Calculated properties

According to HSEsol, K2AgSb [Cmcm] has an atomic volume of 34 Å^3/atom. Experiment gives K2AgSb (C2221) a volume of 33.97 Å³/atom (diffraction).
At the r2SCAN meta-GGA level, EuRhSi [I41md] shows an atomic volume of 21 Å^3/atom.
At the r2SCAN+rVV10 level, KAuTe [Pmma] shows an atomic volume of 33 Å^3/atom. Experimentally, KAuTe (P63/mmc) has a volume of 30.36 Å³/atom (diffraction).
According to r2SCAN meta-GGA, SrLa2O4 [I-42d] has an atomic volume of 15 Å^3/atom.